When orthorhombic PtSi [Pnma] is calculated with r²SCAN+rVV10, the formation energy is -0.69 eV/atom. When PtSi (Pnma) is measured, the formation enthalpy is -120 kJ/mol, or -0.62 eV/atom (298.15 K).
When orthorhombic TiMo [#65] is calculated with r²SCAN, the formation energy is -0.06 eV/atom.
We ran r²SCAN+rVV10 on orthorhombic AgGePS [#29] and found that its formation energy is -0.16 eV/atom.
We ran HSE06 on rhombohedral SrGa2O(BO3)2 [#167] and found that its formation energy is -2.45 eV/atom.
We ran r²SCAN+rVV10 on orthorhombic Hg2BeTe3 [#36] and found that its formation energy is -0.25 eV/atom.
When rhombohedral Zn3In2F8 [#166] is calculated with r²SCAN, the formation energy is -2.32 eV/atom.
We ran r²SCAN on CsSrP [P4/nmm] and found that its formation energy is -0.91 eV/atom.
When monoclinic LaVO4 (lanthanum vanadate) [#14] is calculated with r²SCAN, the formation energy is -3.29 eV/atom.
When orthorhombic KMgCl3 (potassium magnesium chloride) [#62] is calculated with r²SCAN+rVV10, the formation energy is -2.28 eV/atom.
We ran r²SCAN+rVV10 on monoclinic Sn4Te3S [#13] and found that its formation energy is -0.30 eV/atom.
We ran r²SCAN on orthorhombic FeCo2Ge3 [#51] and found that its formation energy is -0.03 eV/atom.
When orthorhombic GdNiGa4 [#63] is calculated with r²SCAN, the formation energy is -0.56 eV/atom.